At the MACE-MPA-0 (machine-learned potential) level, Cl6 Cs2 Sb1 (space group I4$_{1}$/amd) (under biaxial strain of -3% in the (100) plane) shows a volume per atom of 35 Å^3/atom. According to r2SCAN meta-GGA, Nb2 Ru9 Ta1 (space group Cmmm) (under biaxial strain of +0.8% in the (100) plane) has a volume per atom of 15 Å^3/atom. According to SevenNet-l3i5 (machine-learned potential), Co2ZrSi2 (space group I4/mmm) (+2% biaxial strain in the (001) plane) has a volume per atom of 14 Å^3/atom. According to PET-OMAD-S (machine-learned potential), LuLaRu6Si4 (space group P6/mmm) has a volume per atom of 16 Å^3/atom. At the DFT (PBE) level, zinc oxide (ZnO) shows a volume per atom of 12 Å^3/atom. Experimentally, it has a volume of 11.90 Å³/atom (298 K, diffraction). At the DFT (PBEsol) level, Ti2AgIn (space group P4mm) shows a volume per atom of 18 Å^3/atom. At the r2SCAN meta-GGA level, Sc3HfCu8 (space group R3m) shows a volume per atom of 15 Å^3/atom. At the DFT (PBEsol) level, thorutite (thorium titanate) (uniaxially strained by +2% along [001]) shows a volume per atom of 13 Å^3/atom. In experiments on unstrained ThTi2O6 (C2/m), the volume is 12.86 Å³/atom (diffraction). According to DFT (PBEsol), Sc1 Zn4 (space group I4/mmm) has a volume per atom of 16 Å^3/atom. At the DFT (PBE) level, Hg1 Se4 Te1 Zn4 (space group Imm2) (under biaxial strain of -2.4% in the (001) plane) shows a volume per atom of 26 Å^3/atom. According to PBE+D4, Ga2 In2 S1 Se3 (space group P3m1) (under biaxial strain of +2% in the (0001) plane) has a volume per atom of 27 Å^3/atom. At the DFT-LDA level, B1 Ga1 N2 (space group P$\bar{6}$2m) (under an applied pressure of 2 GPa) shows a volume per atom of 10 Å^3/atom. At the DFT (PBE) level, C1 Ni2 Ta4 (space group Fd$\bar{3}$m) shows a volume per atom of 14 Å^3/atom. At the PET-OMat-S (machine-learned potential) level, bcc nickel shows a volume per atom of 11 Å^3/atom. In the lab, Ni (Fm-3m) shows a volume of 10.94 Å³/atom (diffraction). According to MACE-MPA-0 (machine-learned potential), NaCuGa2O4 (space group P-6m2) has a volume per atom of 12 Å^3/atom. According to PET-MAD-S 1.6 (machine-learned potential), AgAlB4C4 (space group P2/m) has a volume per atom of 10 Å^3/atom. At the DFT-LDA level, Ta3Ru3P2 (space group Pm) shows a volume per atom of 15 Å^3/atom. At the r²SCAN+D3(BJ) level, S1 Se1 Sn1 (space group P6$_{3}$mc) (under an applied pressure of 1 GPa) shows a volume per atom of 23 Å^3/atom. According to DFT (PBE), Hf1 Nb1 O8 Ru2 (space group C2/m) has a volume per atom of 12 Å^3/atom. At the DFT (PBEsol) level, O5 Ta1 V1 (space group I4mm) (under an applied pressure of 2 GPa) shows a volume per atom of 17 Å^3/atom. When O5 Ta1 V1 (Pnma) at ambient pressure is measured, the volume is 16.19 Å³/atom (diffraction). According to DFT-LDA, C2 N4 Si1 (space group Pm) has a volume per atom of 7 Å^3/atom. According to DFT (PBEsol), C1 Ge7 Si8 (space group Amm2) (uniaxially strained by +2% along [100]) has a volume per atom of 20 Å^3/atom. According to PET-MAD-S 1.6 (machine-learned potential), As4 Mo3 Nb1 (space group Pm) (under biaxial strain of -0.5% in the (001) plane) has a volume per atom of 17 Å^3/atom. According to rev-vdW-DF2, Cd1 Cu2 O4 Sn1 (space group I4mm) (under an applied pressure of 10 GPa) has a volume per atom of 11 Å^3/atom.